According to SCAN, MgPb3S4 (#123) has a volume of 24.7 Å³/atom.

At the r²SCAN level, Sc2NiIn8 (P4/mmm) shows a volume of 21.7 Å³/atom.

According to BEEF-vdW, Co3Ni3Ge2Si4 (Pm) has a density of states within about 0.4 eV of the Fermi level of 0.525 states/eV per atom.

According to HSE, SnPb3STe3 (P3m1) has a calculated band gap of 1.01 eV.

At the HSE level, zinc-blende strontium oxide (#216) shows a volume of 21.8 Å³/atom. Experiment gives SrO (Fm-3m) a volume of 14.99 Å³/atom (diffraction).

At the HSE level, AgCNS (#15) (ε_[100] = +3%, uniaxial) shows a calculated smallest direct gap of 3.831 eV.

According to WC, AlPt2Pd2 (#139) has a calculated band gap of 0.00 eV.

According to GGA-PBEsol, Ni2Co2GeSi (#99) has a volume of 11.3 Å³/atom.

According to PET-MAD-S 1.6 (machine-learned potential), Zn2Ag2Sr3As4 (#164) has a lowest optical phonon at the zone centre (negative if imaginary) of 38.95 cm⁻¹.

According to DFT-LDA, MnRu (#123) has a volume of 11.8 Å³/atom.

At the GGA-PBEsol level, Al2Ga5As5Sb2 (#160) (ε_[0001] = +3%, uniaxial) shows a volume of 24.9 Å³/atom.

According to HSE, LaGe4C4 (#187) has a calculated band gap of 0.00 eV.

At the PET-OMat-S (machine-learned potential) level, Pt6Hf2C (#225) (in the Hf2Rh6C lattice) shows an elastic constant C11 of 447.1 GPa, an elastic constant C12 of 272.2 GPa and an elastic constant C44 of -69.95 GPa.

According to MEAM (force field), Fe4CoNi3 (P4mm) (+3% biaxial strain in the (100) plane) has an energy relative to the unstrained cell of 20.66 meV/atom and a mean in-plane stress, positive in tension of 9.229 GPa.

At the r²SCAN level, OsPbF6 (#148) shows a formation energy of -2.14 eV/atom.

According to GGA-PBEsol, NiCuO2 (#12) (parallel magnetic moments) has a density of states within about 0.4 eV of the Fermi level of 0.397 states/eV per atom, a spin polarisation near the Fermi level of 50.64 % and a largest spin moment on one atom of 1.078 μB.

At the GGA-PBEsol level, Sc3FeIn (Pm-3m) shows a density of states within about 0.2 eV of the Fermi level of 0.862 states/eV per atom.

At the GGA-PBEsol level, Ir2PdPtFe6 (#99) (remark: not the ground state) shows a density of 13.52 g/cm³, a mean distance to the nearest neighbour of 2.544 Å, a lattice constant a of 2.684 Å, a lattice constant c of 17.40 Å and a mean distance from the Ir site to its 12 nearest neighbours of 2.621 Å.

According to rev-vdW-DF2, HfSSe (P63mc) (-0.75% uniaxial strain along [1-100]) has a calculated smallest direct gap of 1.434 eV.

At the vdW-DF-cx level, MoMnSr2O6 (#87) (remark: doubtful) shows a net magnetic moment of 0.17 μB/atom.

At the DFT-LDA level, SnZn2Pt (#194) (remark: doubtful: it includes the strain energy of another functional's geometry) shows a formation energy of -0.20 eV/atom.

At the GGA-PBEsol level, Pt3Cu3Rh2 (#21) shows a bulk modulus of 242 GPa.

At the GGA-PBEsol level, MoHf3C2N2 (#166) shows a volume of 11.2 Å³/atom.

According to r²SCAN, AuPd2Mn (#225) has a density of states within about 0.2 eV of the Fermi level of 0.223 states/eV per atom, a mean Fermi velocity of 8.317 10⁵ m/s, a spin polarisation near the Fermi level of 0.00 % and a largest spin moment on one atom of 4.176 μB.